tetragonal Ti3WRu2 (P4/mmm); r2SCAN+SOC; electronic density of states near the Fermi level (within about 0.2 eV) 0.558 states/eV per atom
trigonal CaLaIr (P3m1); hybrid DFT (HSE06); Θ_D (elastic) 138.4 K
Zr2SnS2Se4 (P3m1), +2.4% uniaxial strain along [11-20], other dimensions held; rVV10 (remark: without LO-TO splitting); top zone-centre optical mode 296 1/cm
hexagonal BaZnOPo (P6_3mc); DD-r2SCANH; calculated band-gap energy 2.24 eV
ZrV5C6 (P4/mmm); DFT-PBEsol; elastic stiffness constant C33 631.8 GPa; elastic stiffness constant C44 174.3 GPa; Poisson's ratio (Voigt–Reuss–Hill average) 0.225; longitudinal sound velocity v_l (polycrystalline) 9.521 km/s; isotropic aggregate V_S 5.669 km/s; Θ_D (elastic) 883.3 K
Mg2CoZn2Cu (C2/m); DFT (r2SCAN); electronic density of states near the Fermi level (within about 0.2 eV) 0.406 states/eV per atom
tetragonal ordered Cs1.5Rb0.5Te (P-4m2); DFT-PBEsol; ΔH_f -1.02 eV per atom
SnGe2C (R3m), -2% biaxial strain in the (0001) plane; DFT-PBEsol (remark: doubtful); resistivity ρ at 300 K 78.4 μΩ cm
orthorhombic ordered Mg0.5Zn0.5O (Pmmn), biaxially strained by +2% in the (100) plane; DFT-PBEsol; E_strained − E_unstrained 7.674 meV atom⁻¹; average in-plane stress (σ_xx + σ_yy)/2 (tensile > 0) 6.571 GPa
fluorite-type MgF2 (Fm-3m); r2SCANh; calculated band-gap energy 8.43 eV; vs experimental value: MgF2 (P42/mnm): optical gap 11.8 eV (single crystal, approximate one-photon absorption edge)
tetragonal VTa2NbC4 (P4/mmm); hybrid DFT (HSE06); electronic density of states near the Fermi level (within about 0.2 eV) 0.339 states/eV per atom
Hf2SnAs3 (P-4m2); N12-SX; calculated band-gap energy 0.00 eV
Ta4NbWC3 (P3m1); MACE-MPA-0 (machine-learned potential) (remark: without LO-TO splitting); top zone-centre optical mode 576 1/cm
rhombohedral Cd3MgSeTe3 (R3m); PET-OMAD-S (machine-learned potential); ΔH_f -0.54 eV per atom
tetragonal InAl2P2N (I-4m2); DFT-PBEsol; elastic stiffness constant C13 77.24 GPa; elastic stiffness constant C33 105.5 GPa; elastic stiffness constant C44 51.07 GPa; Poisson's ratio (Voigt–Reuss–Hill average) 0.304; empirically estimated Vickers hardness 6.653 GPa; longitudinal sound velocity v_l (polycrystalline) 6.383 km/s
rutile IrO2; DFT (r2SCAN); lattice parameter a 4.488 Å; lattice parameter c 3.161 Å; calculated density 11.70 g/cm^3; average nearest-neighbor distance ⟨d_NN⟩ 1.958 Å; Ir–neighbour distance averaged over the 6 closest atoms 1.982 Å; vs experimental value: a = 4.499, c = 3.153 Å (rutile, 300 K, synchrotron powder XRD), density 11.7 g/cm³ (tetragonal, 298 K)
orthorhombic CdPb2S3 (Immm), biaxially strained by -1.6% in the (001) plane; hybrid DFT (HSE06); calculated band-gap energy 0.99 eV
cubic Sr2LuFeO6 (Fm-3m); HSEsol (remark: not the ground state); average volume per atom 12.2 Å^3/atom
NiAs-type TiAs (P6_3/mmc), under an applied pressure of 4 GPa; DFT (r2SCAN); resistivity ρ at 300 K 32.2 μΩ cm
tetragonal Pb4HgTeSe4 (I4/m); hybrid DFT (HSE06); electronic density of states near the Fermi level (within about 0.2 eV) 0.073 states/eV per atom
Ag2CdSiS4 (Pmn21); DFT (r2SCAN); longest Si–neighbour distance in the first coordination sphere 2.145 Å
3R-MoS2 (R3m), uniaxial strain ε = +3% along [11-20]; r2SCAN+D3(BJ); E_strained − E_unstrained 9.664 meV atom⁻¹; σ (uniaxial, tension positive) 5.753 GPa
tetragonal BeNa2SnS4 (I-4); B1WC; calculated E_g^dir 3.417 eV
Fe2CoB2 (P2/m); PET-OMat-S (machine-learned potential); average volume per atom 8.7 Å^3/atom
CuPt (R-3m); DFT-PBEsol; average volume per atom 13.4 Å^3/atom
tetragonal NbVSi (P4/nmm); MACE-MPA-0 (machine-learned potential); ΔH_f -0.59 eV per atom
Pb2Si3C3 (Pm); DFT (r2SCAN); calculated density 6.750 g/cm^3; average nearest-neighbor distance ⟨d_NN⟩ 1.956 Å; lattice parameter a 4.504 Å; b-axis length 3.132 Å; lattice parameter c 9.579 Å; β (conventional cell) 103.3 degrees
La2Ag3NiAl2 (P3m1); hybrid DFT (HSE06) (remark: doubtful: it includes the strain energy of another functional's geometry); ΔH_f -0.34 eV per atom
rhombohedral TiNb2TaC3 (R3m); MACE-MPA-0 (machine-learned potential) (remark: doubtful: the cell is unstable against strain in DFT); bulk modulus B 236 GPa
trigonal Fe2Co (P-3m1), biaxially strained by +1.5% in the (0001) plane; DFT-PBEsol (remark: without LO-TO splitting); top zone-centre optical mode 294 1/cm
monoclinic CaAl2O4 (P2_1/m); DFT (r2SCAN); lowest zone-center optical phonon frequency (negative if imaginary) 157.1 1/cm; average high-frequency dielectric constant 3.083; zero-frequency electronic refractive index (directional average) 1.756; vs experimental value: CaAl2O4 (P21/c): refractive index 1.643 (at 589 nm)
rhombohedral Sn2Cd2SSe3 (R3m); HSEsol; average volume per atom 23.5 Å^3/atom